DFT results

DFT (LDA) run on Fe4PdNi5 (1 1 0) surface (Pmmm), film thickness 4.1 Å finished: density of states within about 0.2 eV of the Fermi energy = 1.186 states/eV per atom, spin polarisation near the Fermi level = -66.89 %, highest spin magnetic moment among all atomic sites = 2.896 μ_B
AM05 run on Zn8Se4Te3S (R3m) finished: directionally averaged hole effective mass (harmonic mean) = 0.227 m_0
r²SCAN-L run on HfZr5C5 (P-1), neutral N interstitial, 33-atom supercell, elemental reference states (remark: doubtful: it includes the strain energy of another functional's geometry) finished: E_f = -4.54 eV
HSE12s run on KCdBiCl6 (11-20) surface (P312), film thickness 3.5 Å finished: calculated lowest direct band-gap energy E_dir = 3.908 eV
DFT (PBEsol) run on VPt7 (I4/mmm) finished: magnetization M = 0.07 μB/atom
hybrid DFT (HSE06) run on YSc4Hf (0 1 0) surface (Amm2), film thickness 9.8 Å (remark: doubtful: it includes the strain energy of another functional's geometry) finished: specific surface energy = 1.22 J m⁻²
hybrid DFT (HSE06) run on wurtzite-stannite Cu2HgSiS4, Mn substitutional on Hg, 1-in-4 replacement finished: substitutional energy = -1.89 eV
DFT (PBEsol) run on Ca2HfPt7P3 (I-4m2), neutral Hf-on-Ca antisite, 26-atom cell, from the pure elements finished: E_f = 1.34 eV
r²SCAN+D3(BJ)-ATM run on HfO2 (P42/nmc), V substituting for Hf, 1 in 16 finished: total spin moment per cell = 1 μ_B, highest spin magnetic moment among all atomic sites = 0.820 μ_B
DFT (r2SCAN) run on MgPt9Al2 (P4/mmm), neutral Mg on the Pt site (site 2 of 4), 48-atom simulation cell finished: average outward displacement of the defect's nearest neighbors = 0.007 angstrom, largest host-atom relaxation distance = 0.117 angstrom
DFT (PBEsol) run on URu2Si2 (I4/mmm) (remark: not the ground state) finished: average volume per atom = 15.9 Å3/atom [experiment: volume = 16.30 Å³/atom (diffraction)]
hybrid DFT (HSE06) run on ZrNi4P2 (P42/mnm) finished: calculated VBM–CBM gap = 0.00 eV
hybrid DFT (HSE06) run on FrNaS (Cmcm) finished: me* = 0.27 m_0
r²SCAN+D3(BJ) run on Sn3S4Se2 (C2/m) finished: average interlayer distance d = 6.071 angstrom
AM05 run on YInGaN3, (100) thin film, ~11 Å thick, indexed on the ordered crystal's axes finished: calculated lowest direct band-gap energy E_dir = 1.580 eV
TASK run on SrSnS2 (0 1 0) surface (Cm), film thickness 11.7 Å finished: calculated lowest direct band-gap energy E_dir = 2.565 eV
HISS run on Pd2Au2Al (I4/mmm), (001) surface, 9.0 Å film finished: density of states within about 0.2 eV of the Fermi energy = 0.226 states/eV per atom
optB88-vdW run on LaTe2S (Cmcm), isolated sheet, 1L finished: density of states within about 0.2 eV of the Fermi energy = 0.184 states/eV per atom
DFT (r2SCAN) run on RbHS (R3m) finished: formation enthalpy = -0.92 eV/atom [experiment: RbHS (R-3m): formation enthalpy = -62.4 kcal/mol (298 K)]
optB86b-vdW run on MoReS3Se (Cm) finished: density of states within about 0.2 eV of the Fermi energy = 0.493 states/eV per atom
hybrid DFT (HSE06) run on ScRuIn (P-62m), (10-10) surface, 10.9 Å film finished: density of states within about 0.2 eV of the Fermi energy = 0.527 states/eV per atom
hybrid DFT (HSE06) run on In3AlN4 (Pc) finished: calculated largest Eg near the Fermi energy = 1.499 eV, calculated occupied-unoccupied gap = 1.499 eV
r²SCAN+rVV10 run on IrNiGe2Si2 (R-3m), neutral Si-on-Ir antisite, 24-atom cell, from the pure elements finished: E_f = 2.11 eV
DFT (r2SCAN) run on Hf4PtGa3 (Pmm2), neutral vacant Ga site (site 3 of 3), 32-atom simulation cell finished: average outward displacement of the defect's nearest neighbors = -0.003 angstrom, largest host-atom relaxation distance = 0.082 angstrom